DFT results

Sr2Ca2SiGe (Imma, orthorhombic), +1.5% biaxial strain in the (001) plane
functional: CHGNet 0.3.0+D3(BJ) (machine-learned potential)
remark: doubtful: it relaxed to a cell whose proportions differ from the given one's by over 8%
energy relative to the unstrained cell: 1.805 meV/atom
mean in-plane stress, positive in tension: 0.609 GPa

HfZr7C4As (R3m, rhombohedral)
functional: DFT (r2SCAN)
elastic constant C33: 185.7 GPa
elastic constant C44: 62.24 GPa
Poisson's ratio (Hill average): 0.237
longitudinal speed of sound in a polycrystal: 5.945 km/s
transverse speed of sound in a polycrystal: 3.489 km/s
elastic Debye temperature: 441.9 K

Rb2CaSe2O8 (R-3m, rhombohedral), -0.75% biaxial strain in the (0001) plane
functional: DFT (PBEsol)
energy relative to the unstrained cell: 0.681 meV/atom
mean in-plane stress, positive in tension: -0.701 GPa

K2PuCl6 (C2/m, monoclinic)
functional: LDA+U+SOC
net moment: 0.39 μB per atom

D019 WIr3 (P63/mmc, hexagonal), +1.6% biaxial strain in the (11-20) plane
functional: MACE-MPA-0 (machine-learned potential)
volume: 15.0 Å³ per atom
observed: unstrained WIr3 (P63/mmc): volume 14.35 Å³/atom (diffraction)

Ta2OsIr2NiZn2 (C222, orthorhombic)
functional: MACE-MPA-0 (machine-learned potential)
volume: 14.7 Å³ per atom

ZrWSnS6 (P3m1, trigonal)
functional: r²SCAN+rVV10
density of states within about 0.2 eV of the Fermi level: 0.211 states/eV per atom

Co3NiGe4 (Pm)
functional: DFT (r2SCAN)
mean distance from the Co site to its 10 nearest neighbours: 2.552 Å

CuBSSe (Cc, monoclinic), at 12 GPa
functional: M05-2X
calculated band gap: 4.55 eV

TiNi7 (P-6m2)
functional: MEAM (force field)
bulk modulus: 167 GPa

CsSbSeTe (R3m, rhombohedral)
functional: B3PW91
calculated band gap: 1.61 eV

Ta4CrFe3 (I4/mmm, tetragonal), I4/mmm order with 50% unlike pairs
functional: MACE-MPA-0 (machine-learned potential)
bulk modulus: 235 GPa